{"formula": "NaTaN2", "sg": "R-3m", "case": "neutral vacant Ta site, 28-atom cell, from the pure elements", "xc": "MS2", "remark": "doubtful: it includes the strain energy of another functional's geometry", "defect formation energy [eV]": 10.75}
{"formula": "β-SrSi2", "sg": "I41/amd", "case": "(110) surface, 14.0 Å film", "xc": "PBEsol", "surface energy γ [J m-2]": 0.79}
{"formula": "Al4PAs2Sb", "sg": "Cmmm", "xc": "r2SCAN", "calculated VBM–CBM gap [eV]": 0.00}
{"formula": "(110) tetragonal zircon bismuth vanadium tetraoxide surface", "case": "10.3 Å film", "xc": "r2SCAN", "electron affinity [eV]": 5.12}
{"formula": "(100) SnGeO4 surface", "sg": "I-4m2", "case": "7.8 Å film", "xc": "PBEsol", "remark": "doubtful: it includes the strain energy of another functional's geometry", "surface energy γ [J m-2]": 0.82}
{"formula": "LiMg2Ga", "sg": "Fm-3m", "case": "In on the Li site, 1 in 8", "xc": "LDA", "remark": "doubtful: the k-mesh, or the interpolation on it, may be too coarse", "density of states within about 0.4 eV of the Fermi energy [states/eV per atom]": 0.252}
{"formula": "(10-10) hexagonal CaLi2 surface", "case": "5.3 Å film", "xc": "PBEsol", "density of states within about 0.2 eV of the Fermi energy [states/eV per atom]": 0.781}
{"formula": "4H-germanium", "case": "substitutional P (site 1 of 2), 3.12% P", "xc": "PBE", "unit cell dimension a [Å]": 4.085, "lattice parameter c [Å]": 13.28, "mean distance between the dopant and its 4 nearest neighbours [Å]": 2.476, "atomic volume change ΔΩ/Ω_0 [%]": 0.095}
{"formula": "(101) tetragonal zirconium oxide sulfide surface", "case": "9.3 Å film", "xc": "revPBE", "electron affinity [eV]": 3.70}
{"formula": "NiPt3Si4", "sg": "I4mm", "case": "neutral vacant Pt site (10-fold site), 32-atom cell, from the pure elements", "xc": "MACE-MPA-0 (machine-learned potential)", "defect formation energy [eV]": 2.06}
{"formula": "monoclinic digallium trisulfide", "sg": "Cc", "xc": "PBEsol", "smallest interatomic separation [Å]": 2.226}
{"formula": "HfSSe", "sg": "P3m1", "case": "two-dimensional crystal, 1 layer", "xc": "PBE+D3(BJ)", "ionization potential (IP) [eV]": 5.70}
{"formula": "(010) Ga2AlAs2Sb surface", "sg": "Imm2", "case": "4.1 Å film", "xc": "HSEsol", "electron affinity [eV]": 3.66}
{"formula": "zinc-blende GaSb", "sg": "F-43m", "case": "(110) surface, 10.7 Å film", "observed": "ionisation energy = 4.76 eV (single crystal, (110) face, photoelectric threshold)", "xc": "PBE+D3(BJ)", "ionization potential (IP) [eV]": 4.47}
{"formula": "TiW3Te6S2", "case": "two-dimensional crystal", "xc": "PBEsol", "density of states within about 0.4 eV of the Fermi energy [states/eV per atom]": 0.477, "ΔE_mix vs. isostructural 2D W2Te3S and 2D Ti2Te3S [meV/atom]": 31.01}
{"formula": "n = 2 Ruddlesden–Popper Sr3Ti2O7", "observed": "band gap = 3.2 eV (layered perovskite)", "xc": "HSE06", "calculated largest E_g near the Fermi energy [eV]": 3.352, "calculated energy separation between the highest filled and lowest empty states [eV]": 3.352}
{"formula": "AlB3P4", "sg": "P-43m", "xc": "SevenNet-l3i5+D3(BJ) (machine-learned potential)", "mean atomic volume [Å³/atom]": 12.6}
{"formula": "(110) rutile germanium(IV) oxide surface", "sg": "P42/mnm", "case": "15.7 Å film", "xc": "PBE+D3(BJ)", "ionization potential (IP) [eV]": 7.76}
{"formula": "titanium disulphide", "sg": "I41/amd", "case": "vanadium on the Ti site, 1 in 8", "xc": "PBEsol", "ΔE_sub [eV]": 1.46}
{"formula": "luzonite-type InGa3P4", "sg": "P-43m", "xc": "GLLB-SC", "CBM effective mass [mₑ]": 0.17}
{"formula": "(110) zinc-blende ZnS surface", "sg": "F-43m", "case": "11.6 Å film", "observed": "electron affinity = 3.8 eV ((110) face, photoemission ionisation energy minus band gap)", "xc": "HSE06@PBE", "electron affinity [eV]": 3.50}
{"formula": "LaYRu6Si4", "sg": "P6/mmm", "xc": "PBEsol", "formation energy from the elements [eV atom⁻¹]": -0.65}
{"formula": "(10-11) PdIr surface", "sg": "R-3m", "case": "9.4 Å film", "xc": "PET-OMAD-S (machine-learned potential)", "surface energy γ [J m-2]": 2.15}
{"formula": "MoCr2Si6", "sg": "C222", "case": "neutral Cr-on-Mo antisite, 36-atom cell", "xc": "PBE", "mean outward displacement of first-shell atoms from the defect site [Å]": -0.042, "maximum atomic displacement in the host lattice [Å]": 0.049}